Simulation summary

| Compound | Space group | Case | Functional | Remark | Net moment [μB per atom] | expt. |
|---|---|---|---|---|---|---|
| NbMn3Ga2C2 | No. 156 | ferromagnetic (11-20) sheets with alternating magnetization | DFT-PBEsol | - | 0.00 | - |
| TbMn4Au | F-43m | - | DFT-PBEsol | not the ground state | 2.15 | - |
| VTeS | No. 10 | ferromagnetic (010) sheets with alternating magnetization | HISS | - | 0.15 | - |
| Co5AlCu | No. 107 | - | DFT-r2SCAN | - | 1.16 | - |
| Co3Ni2 | No. 123 | - | LDA (VWN) | - | 1.24 | Co0.6Ni0.4 (alloy, Fm-3m): saturation moment per atom 1.33 μB |
| Fe10CoPt | No. 2 | - | DFT-HSE06 | - | 2.63 | - |
| NaCuPS4 | No. 82 | - | WC | doubtful: the run may have ended in a false, metastable or unconverged electronic or spin state | 0.00 | - |
| Mg2MnSe3 | Imm2 | spins 120° spiral | DFT-HSE06 | - | 0.00 | - |
| PbCuPt2O6 | Cmmm | - | DFT-r2SCAN | - | 0.07 | - |
| Ca2CuAgCoO2S2 | I-4m2 | - | DFT-PBEsol | - | 0.20 | - |
| Gd2Sc2O | No. 123 | at p = 8 GPa | DFT-r2SCAN | - | 2.90 | - |
| Na3Mn2BiO6 | No. 5 | +0.75% biaxial strain parallel to (001) | DFT-r2SCAN | - | 0.00 | - |
| FeSe2I | No. 12 | - | DFT-r2SCAN | - | 0.00 | - |
| CaCrF6 | No. 148 | - | DFT-PBEsol | - | 0.25 | - |
| LiCuCl3 | Cmc21 | - | rev-vdW-DF2 | - | 0.20 | - |
| C8H28F10N4O2Ti2 | No. 14 | at p = 2.5 GPa | LC-ωPBE | not the ground state | 0.04 | - |
| Co7Ge3Si | No. 187 | - | DFT-PBEsol | - | 0.24 | - |
| Sr2NiO2Cl2 | No. 139 | ferromagnetically ordered | DFT-r2SCAN | - | 0.16 | - |
| CrIr2Ni9 | No. 123 | - | optB88-vdW | - | 0.20 | - |
| AgTmS2 | No. 166 | - | LDA (VWN) | - | 0.45 | - |
| LiMnAu2 | No. 225 | tetrahedral spin order | DFT-PBEsol | - | 0.00 | - |
| CeFe2Zn3 | P6/mmm | - | MS-B86bl | doubtful | 0.00 | - |
| U2Ni3Al | P63/mmc | +2.4% uniaxial strain along [11-20], other dimensions held | DFT (LDA) | - | 0.29 | - |
| Zr2VS4Se2 | No. 156 | at p = 2 GPa | optPBE-vdW | - | 0.10 | - |
| H4MnO2Cl2 | No. 12 | uniaxial strain ε = +3% along [001] | mBJ | not the ground state | 0.56 | - |
| FePt6Ni | No. 123 | - | mBEEF | - | 0.23 | - |
| Ti2CrN3 | No. 139 | -1.5% biaxial strain parallel to (001) | DFT-PBEsol | - | 0.31 | - |
| VPtSe4 | C2/m | - | rMGGAC | - | 0.20 | - |
| RuVCoGa | No. 216 | at the lattice parameters of RuFeCoGa | r2SCAN+rVV10 | - | 0.25 | unstrained RuVCoGa (alloy, Pm-3m): saturation moment per atom 0.21 μB (5 K, VSM magnetisation isotherm up to 40 kOe) |
| Co8Al | I4/mmm | spins alternating (001) planes | DFT-PBEsol | - | 0.00 | - |
| Sr4Cr3O10 | No. 139 | -1.6% biaxial strain parallel to (001) | DFT-r2SCAN | not the ground state | 0.35 | - |
| CoRu2Cu | No. 123 | - | r2SCAN-L | doubtful | 0.30 | - |